## kotulskite (palladium monotelluride) in P6₃/mmc, biaxial ε∥ = +1.5%, (0001) plane
MACE-MPA-0 (machine-learned potential) results
volume per atom: 22.7 Å³ per atom
observed: unstrained PdTe (P63/mmc): volume 21.17 Å³/atom (diffraction)

## 2H-zinc(II) sulfide, +1% uniaxial strain parallel to [0001]
PW91 results
volume per atom: 20.7 Å³ per atom
observed: unstrained ZnS (P63mc): volume 19.81 Å³/atom (diffraction)

## galena (lead sulphide) in Fm3̄m, at a pressure of 1 GPa
r2SCAN results
volume per atom: 26.2 Å³ per atom
observed: PbS (Fm-3m) at ambient pressure: volume 26.15 Å³/atom (diffraction)

## γ-CuI in F-43m
PET-OMAD-S (machine-learned potential) results
volume per atom: 26.4 Å³ per atom
observed: volume 27.74 Å³/atom (diffraction)

## calcium acetylide-I in I4/mmm, at a pressure of 5 GPa
PBEsol results
volume per atom: 14.3 Å³ per atom
observed: CaC2 (P-1) at ambient pressure: volume 16.32 Å³/atom (diffraction)

## ZnTe (zinc telluride), at a pressure of 3 GPa
PET-OMAD-S (machine-learned potential) results
volume per atom: 26.5 Å³ per atom
observed: ZnTe (F-43m) at ambient pressure: volume 28.22 Å³/atom (diffraction)

## Co₆TaW in P6̄m2
PBE results
volume per atom: 11.7 Å³ per atom

## B2 VRu in Pm-3m
LAK results
volume per atom: 13.8 Å³ per atom
observed: volume 13.50 Å³/atom (diffraction)

## In₂Na₃S₆Sc in C2/m
PBEsol results
volume per atom: 20.5 Å³ per atom

## LaRh3B in Pm-3m
PBEsol results
volume per atom: 15.1 Å³ per atom
observed: volume 15.27 Å³/atom (diffraction)

## BN (boron nitride) in P6̄m2
PET-OMAD-S (machine-learned potential) results
volume per atom: 5.8 Å³ per atom
observed: BN (F-43m): volume 5.91 Å³/atom (diffraction)

## HgNa₂O₂ in I4/mmm, biaxial ε∥ = -3%, (001) plane
PBE+D3(BJ) results
volume per atom: 14.6 Å³ per atom
observed: unstrained HgNa2O2 (I4/mmm): volume 15.49 Å³/atom (diffraction)